Computed values

According to revTPSS, Ca2PdPtN2 (Pmmm) has a volume of 16.7 Å³ per atom.

According to GGA-PBEsol, CdS₂Sn (C2/m) (-2.4% isotropic strain within the (001) plane) has a volume of 21.2 Å³ per atom.

At the r²SCAN+rVV10 level, orthorhombic GeNi (ε_[001] = +1%, uniaxial) shows a volume of 13.2 Å³ per atom. In the lab, unstrained GeNi (Pnma) shows a volume of 13.40 Å³/atom (diffraction).

At the r²SCAN level, BaTa2O6 (C2/m) shows a volume of 15.7 Å³ per atom.

According to GGA-PBEsol, Mg₃Ni₂Rh (P4/mmm) has a volume of 14.0 Å³ per atom.

At the HISS level, Cd₂Mg₂O₅Zn (Imm2) shows a volume of 13.3 Å³ per atom.

At the PET-OMAD-S (machine-learned potential) level, CdS₄Zn₃ (P4̄m2) shows a volume of 20.5 Å³ per atom.

At the optPBE-vdW level, CsCl-type RhTi shows a volume of 15.1 Å³ per atom. When RhTi (P4/mmm) is measured, the volume is 14.60 Å³/atom (diffraction).

According to HISS, CuPd₂Sn₄ (R3̄m) (under 1 GPa pressure) has a volume of 20.3 Å³ per atom.

According to rSCAN, cinnabar-type CdTe has a volume of 31.5 Å³ per atom. In the lab, CdTe (F-43m) shows a volume of 34.01 Å³/atom (diffraction).

At the mBEEF level, MgOSc₂Zr (P4/mmm) shows a volume of 18.0 Å³ per atom.

According to PET-OMAD-S (machine-learned potential), Cd₃SnTe₄ (I4̄2m) has a volume of 36.8 Å³ per atom.

At the r²SCAN level, LaNbO₄ (I4₁/a) shows a volume of 14.2 Å³ per atom. Measurements on LaNbO4 (C2/c) find a volume of 13.95 Å³/atom (diffraction).

According to SCAN0, CuScTe₂ (P4̄2₁m) has a volume of 25.1 Å³ per atom.

At the SevenNet-l3i5+D3(BJ) (machine-learned potential) level, F₈MgNbO₂V (Cm) shows a volume of 15.3 Å³ per atom.

At the vdW-DF3-opt1 level, MgO₂ (Immm) shows a volume of 9.5 Å³ per atom.

According to MACE-MPA-0 (machine-learned potential), Ba₁₀CaLa (I4/mmm) (+1% isotropic strain within the (100) plane) has a volume of 58.3 Å³ per atom.

At the WC level, Cs₂PdS₂ (Immm) shows a volume of 28.0 Å³ per atom.

At the vdW-DF-cx level, Al₂Ga₃N₃O₃ (Pmm2) shows a volume of 12.1 Å³ per atom.

According to LDA, B₃Os₂ (P6₃/mmc) has a volume of 9.3 Å³ per atom.

At the SCAN level, Al₂CoCu (Fm3̄m) shows a volume of 11.9 Å³ per atom.

According to r²SCAN+SOC, Ge₂Ta (P6₂22) has a volume of 16.0 Å³ per atom. Experiment gives it a volume of 15.79 Å³/atom (diffraction).

At the HSE level, Cu₂S₃Si (Imm2) shows a volume of 17.8 Å³ per atom.

At the r²SCAN level, MgRh₂W (P4/mmm) (+4.5% isotropic strain within the (100) plane) shows a volume of 15.7 Å³ per atom.

At the GGA-PBEsol level, magnesite (CMgO₃) (R3̄c) (-1.5% isotropic strain within the (0001) plane) shows a volume of 9.1 Å³ per atom. In the lab, unstrained CMgO3 (R-3c) shows a volume of 9.32 Å³/atom (diffraction).

At the HISS level, Ir₃Rh (P4/mmm) shows a volume of 13.7 Å³ per atom.

According to GGA-PBEsol, KNa₂O₃PS (Cm) has a volume of 16.4 Å³ per atom.

At the HSE level, CuGeSr (P6₃/mmc) shows a volume of 23.9 Å³ per atom.

According to GGA-PBEsol, BaCo₂Zr (P4/mmm) has a volume of 18.9 Å³ per atom.

At the HSE level, HfP₂Sr (R3̄m) shows a volume of 22.7 Å³ per atom.

At the HSE level, Pb₂Rh (Fm3̄m) shows a volume of 23.7 Å³ per atom. In experiments on Pb2Rh (I4/mcm), the volume is 21.64 Å³/atom (diffraction).

According to r²SCAN, Mg2CuAlSe4 (I-42m) (+1.5% biaxial strain in the (100) plane) has a volume of 24.1 Å³ per atom.